Task: estimate the DFT (PBEsol) result for Hf4TaC5 (I4/mmm).
Answer: density of states N(E) averaged over approximately E_F ± 0.2 eV 0.190 states/eV per atom

Q: What does rSCAN give for Fe2CoNi (P4/mmm)?
A: The density of states N(E) averaged over approximately E_F ± 0.2 eV is 0.990 states/eV per atom, the spin polarisation near the Fermi level is -72.51 % and the maximum site-projected spin moment is 3.040 Bohr magnetons.

Task: estimate the DFT (PBEsol) result for B2 NiAl (+0.8% biaxial strain parallel to (110)).
Answer: density of states N(E) averaged over approximately E_F ± 0.2 eV 0.414 states/eV per atom, mean carrier speed at the Fermi energy 7.354 10⁵ m/s, strain-induced change in total energy 1.490 meV/atom and half-trace of the in-plane stress tensor (compression negative) 2.613 GPa

Q: What does rSCAN give for WC-type NbN (P-6m2) (on the lattice of WN)?
A: The density of states N(E) averaged over approximately E_F ± 0.2 eV is 0.079 states/eV per atom.

Task: estimate the DFT (PBE) result for ordered HgS0.5Te0.5 (R-3m).
Answer: density of states N(E) averaged over approximately E_F ± 0.2 eV 0.560 states/eV per atom and mean carrier speed at the Fermi energy 5.309 10⁵ m/s

Q: What does DFT (PBE) give for L10 NiPt (P4/mmm)?
A: The density of states N(E) averaged over approximately E_F ± 0.2 eV is 1.477 states/eV per atom, the mean carrier speed at the Fermi energy is 3.224 10⁵ m/s, the spin polarisation near the Fermi level is -55.07 %, the maximum site-projected spin moment is 0.737 Bohr magnetons and the energy relative to the P2 phase is -34.74 meV/atom.
In the lab, Ni0.5Pt0.5 (alloy, Fm-3m) shows an ordered moment of 0.28 μB (for Ni, magnetic diffuse neutron scattering).

Task: estimate the BLYP result for V2Ir3Cu3 (P-4m2) (at p = 5 GPa).
Answer: density of states N(E) averaged over approximately E_F ± 0.2 eV 0.855 states/eV per atom, spin polarisation near the Fermi level 44.58 % and maximum site-projected spin moment 0.994 Bohr magnetons

Q: What does DFT (PBEsol) give for delta-AuSn (P63/mmc)?
A: The density of states N(E) averaged over approximately E_F ± 0.2 eV is 0.321 states/eV per atom and the mean carrier speed at the Fermi energy is 11.43 10⁵ m/s.

Q: What does DFT (r2SCAN) give for L12 ScGa3 (Pm-3m) (remark: doubtful)?
A: The density of states N(E) averaged over approximately E_F ± 0.2 eV is 0.422 states/eV per atom and the mean carrier speed at the Fermi energy is 6.307 10⁵ m/s.

Task: estimate the DFT (LDA) result for GaAlNAs (P3m1).
Answer: density of states N(E) averaged over approximately E_F ± 0.2 eV 0.140 states/eV per atom

Q: What does DFT (PBEsol) give for NaCl-type SnSb (remark: doubtful)?
A: The density of states N(E) averaged over approximately E_F ± 0.2 eV is 0.458 states/eV per atom.

Q: What does DFT (LDA) give for Ca2BiTaO6 (P4/mmm)?
A: The density of states N(E) averaged over approximately E_F ± 0.2 eV is 0.124 states/eV per atom.

Q: What does DFT (LDA) give for GeSe2 (P-3m1)?
A: The density of states N(E) averaged over approximately E_F ± 0.2 eV is 0.284 states/eV per atom, the mean carrier speed at the Fermi energy is 3.451 10⁵ m/s, the G_VRH is 17.47 GPa, the Young's modulus (Voigt–Reuss–Hill average) is 45.40 GPa, the single-crystal elastic constant C11 is 118.8 GPa and the single-crystal elastic constant C12 is 44.38 GPa.
As measured, GeSe2 (amorphous) has a shear modulus of 11 GPa and a Young's modulus of 27.5 GPa.

Task: estimate the GFN1-xTB (tight binding) result for WNbS4 (P-6m2).
Answer: density of states N(E) averaged over approximately E_F ± 0.2 eV 0.739 states/eV per atom

Task: estimate the DFT (LDA) result for ordered Hf0.5Ti0.5Si (Cmmm).
Answer: density of states N(E) averaged over approximately E_F ± 0.2 eV 0.482 states/eV per atom

Task: estimate the revTPSS result for TaW4Ti3 (Cmmm).
Answer: density of states N(E) averaged over approximately E_F ± 0.2 eV 1.127 states/eV per atom